Simulation summary

At the MACE-MPA-0 (machine-learned potential) level, Nb₄C₃ (R3m, no. 160) shows an average volume per atom of 13 Å³ per atom.
At the PBEsol level, SiO₂ (silica) (Ima2, no. 46) (ε_[100] = +0.75%, uniaxial) shows an average volume per atom of 18 Å³ per atom. Experimentally, unstrained SiO2 (P3121) has a volume of 12.56 Å³/atom (diffraction).
At the PET-OMat-S (machine-learned potential) level, InWO3 (Pm-3m) (-0.75% uniaxial strain along [001]) shows an average volume per atom of 13 Å³ per atom.
At the MEAM (force field) level, MoPt2-type VPt₂ (under biaxial strain of +2.4% in the (100) plane) shows an average volume per atom of 15 Å³ per atom. In experiments on unstrained VPt2 (Immm), the volume is 14.39 Å³/atom (diffraction).
According to SevenNet-l3i5 (machine-learned potential), RuCo₂NiSi₈ (R3m, no. 160) has an average volume per atom of 13 Å³ per atom.
According to PBE, NbWMoSi6 (Imm2) (at 2 GPa) has an average volume per atom of 14 Å³ per atom.
According to PET-OMat-S (machine-learned potential), Tl₅Cl₉ (R3̄c, no. 167) (under 6 GPa) has an average volume per atom of 24 Å³ per atom.
At the PBE+D3 level, K₂NaAlF₆ (dipotassium sodium hexafluoroaluminate) (Fm3̄m, no. 225) shows an average volume per atom of 14 Å³ per atom. Experiment gives it a volume of 13.36 Å³/atom (diffraction).
According to PBE, rock-salt gallium nitride (ε_[111] = +0.8%, uniaxial) has an average volume per atom of 10 Å³ per atom. In experiments on unstrained GaN (P63mc), the volume is 11.52 Å³/atom (diffraction).
According to optB88-vdW, Ge3Si3N8 (Pm) has an average volume per atom of 12 Å³ per atom.
At the PBE level, Co₃Ni₂Si₁₀ (C2/m, no. 12) (ε_[010] = +2%, uniaxial) shows an average volume per atom of 13 Å³ per atom.
At the rigid-ion Morse (force field) level, Sn₃SiO₈ (Pmmm, no. 47) (under biaxial strain of -2% in the (010) plane) shows an average volume per atom of 11 Å³ per atom.
According to vdW-DF2, Mo4S5Se3 (Cm) has an average volume per atom of 22 Å³ per atom.
At the PBE+U level, Ba₂EuGe₂ (P4₃2₁2, no. 96) shows an average volume per atom of 33 Å³ per atom.
According to PBEsol, Nd2NiSi3 (P-6m2) has an average volume per atom of 19 Å³ per atom.
At the PBE level, ZrWCB (R3m, no. 160) shows an average volume per atom of 12 Å³ per atom.